DFT results

Calculations on In6PAs5 (space group Cm, No. 8) (biaxial ε∥ = -1.5%, (100) plane) with PBEsol yield an energy difference ΔE with respect to the unstrained lattice of 2.971 meV/atom and a mean in-plane stress (negative in compression) of -1.179 GPa.

Calculations on Sn3Si3N8 (space group Pm) with revTPSS yield an electron effective mass m* of 0.28 m_e.

With RPBE, we obtain for Cu3Mn (space group Pmmm) (remark: not the ground state; doubtful: it includes the strain energy of another functional's geometry) a ΔHf of 0.1 eV atom⁻¹.

With MACE-MPA-0 (machine-learned potential), we obtain for Y2GeHfO7 (space group Cm, No. 8) a ΔHf of -3.2 eV atom⁻¹.

Calculations on 312 MAX phase Ti3C2Ge with PET-OMat-S (machine-learned potential) yield an average volume per atom of 12 Å^3/atom.

Calculations on Hf2SSe2Te (space group Cm) with r²SCAN+rVV10 (remark: doubtful: it includes the strain energy of another functional's geometry) yield a ΔHf of -1.5 eV atom⁻¹.

Calculations on InGaAsSb (space group R3m) (-2% biaxial strain in the (0001) plane) with r2SCAN yield an electronic DOS in a window of about ±0.2 eV centered on the Fermi energy of 0.076 states/eV per atom.

Calculations on SnGe3Se2S2 (space group Pm, No. 6) (biaxial ε∥ = +3%, (001) plane) with PBEsol yield a reciprocal of the direction-averaged inverse hole effective mass of 0.664 m_e.

Calculations on Ga2SeS (space group P6_3mc, No. 186) (+2% [1-100] uniaxial strain) with LDA yield a calculated energy band gap of 0.8 eV.

Calculations on cobalt blue (CoAl2O4) with LDA (remark: doubtful) yield an electron effective mass m* of 2.20 m_e.

Calculations on Ge2As2Te5 (space group P-3m1) (-2% biaxial strain in the (0001) plane) with LDA yield an energy difference ΔE with respect to the unstrained lattice of 7.121 meV/atom and a mean in-plane stress (negative in compression) of -2.135 GPa.

With PBEsol, we obtain for Ga3PAsSb (space group P3m1) (on the lattice of In3PAsSb) a minimum optical phonon frequency ω_min at the Γ point (imaginary modes negative) of 51.67 cm^-1.

With r²SCAN+rVV10, we obtain for an isolated sheet of MgNiCl4 a net magnetization of 0.3 μB/atom.

With PBEsol, we obtain for CuScSe2 (space group I-42d, No. 122) (keeping the CuInSe2 lattice) a calculated energy band gap of 1.1 eV.

With PET-OMat-S (machine-learned potential), we obtain for InAlPAs (space group R3m) (remark: without LO-TO splitting) a highest optical phonon frequency at Γ of 362 cm^-1.

Calculations on an isolated sheet of ScFeCl6 (in-plane strain: +2%, biaxial) with PBE yield a highest spin moment of any atom of 3.849 μB, an energy difference ΔE with respect to the unstrained lattice of 3.447 meV/atom and an average in-plane stress (tensile positive) of 0.625 N/m.

With PBE, we obtain for InGaAlN3 (space group P3m1, No. 156) (biaxial ε∥ = -2.25%, (0001) plane) an average volume per atom of 12 Å^3/atom.

Calculations on LiZn4PBi2 (space group P4/mmm, No. 123) (pressurized to 4.5 GPa) with PBEsol yield an average volume per atom of 24 Å^3/atom.

Calculations on MoB2 (space group P6_3/mmc, No. 194) with SCAN yield an electronic DOS in a window of about ±0.4 eV centered on the Fermi energy of 0.255 states/eV per atom.

Calculations on cubic BaTiO3 (uniaxially strained by +4.5% along [001], zero transverse strain) with PBEsol yield an electron effective mass m* of 0.59 m_e. Experiment gives BaTiO3 (P4mm) an electron mass of 6.5 m_e (n-type).

With r2SCAN, we obtain for ZrNbN2 (space group P-6m2, No. 187) (biaxial ε∥ = +1.5%, (0001) plane) an electronic DOS in a window of about ±0.2 eV centered on the Fermi energy of 0.430 states/eV per atom, a mean Fermi speed of 4.094 10⁵ m/s, an energy difference ΔE with respect to the unstrained lattice of 9.875 meV/atom and a mean in-plane stress (negative in compression) of 9.157 GPa.

Calculations on wurtzite InAs (space group P63mc) with PET-OMat-S (machine-learned potential) yield an average volume per atom of 30 Å^3/atom. As measured, InAs (F-43m) has a volume of 27.79 Å³/atom (diffraction).

Calculations on SiGe (space group C2/c) with HSE06 (remark: doubtful: it includes the strain energy of another functional's geometry) yield an energy per atom referenced to the Pmma atomic arrangement of -3.763 meV/atom.

With r2SCAN, we obtain for Tl2NiSnTe4 (space group I-42m, No. 121) (remark: doubtful: it relaxed to a cell whose proportions differ from the given one's by over 8%) a highest spin moment of any atom of 1.178 μB.

With LDA, we obtain for Mg3H4O5 (space group P-3m1, No. 164) a ΔHf of -2.2 eV atom⁻¹.

Calculations on an isolated sheet of GeSe (in-plane strain: +3%, biaxial) with PBEsol yield a CBM depth below vacuum of 3.7 eV.

With PBE+U, we obtain for Sr2ScVO5 (space group Ima2, No. 46) an average volume per atom of 15 Å^3/atom.

With Stillinger-Weber (force field), we obtain for Hg5S3Se2 (space group I-4m2, No. 119) a G_Hill of 21.76 GPa, a polycrystalline Young's modulus (Hill) of 58.33 GPa, a c11 of 92.98 GPa, a c12 of 40.16 GPa, a c13 of 50.09 GPa and a c33 of 82.53 GPa.

With rev-vdW-DF2, we obtain for WMo3S8 (space group P-6m2, No. 187) an electron effective mass m* of 0.62 m_e.

Calculations on HfMoN2 (space group P-3m1, No. 164) (+1.6% equibiaxial strain in (11-20), other strain components zero) with r2SCAN yield a mean distance to the closest neighbouring atom of 2.254 angstrom, a minimum first-shell coordination distance d_min of Hf of 2.263 angstrom and a longest center-to-vertex distance in the Hf coordination polyhedron of 2.267 angstrom.

Calculations on Ta2NbCo9 (space group P4/mmm, No. 123) (-0.75% [110] uniaxial strain) with PBE yield an average lateral strain of 0.188 %.

With HSE06, we obtain for Sn2Sc2Se5 (space group Cm, No. 8) a calculated energy band gap of 1.2 eV.